DFT results

r2SCAN meta-GGA gives cubic GdNbRu2 (Fm-3m) a volume of 17.5 Å³/atom.

As measured, Ti5Te4 (I4/m) has a volume of 21.65 Å³/atom (diffraction). r²SCAN+rVV10 predicts that tetragonal Ti5Te4 (I4/m) (ISPIN = 1) has a volume of 21.3 Å³/atom.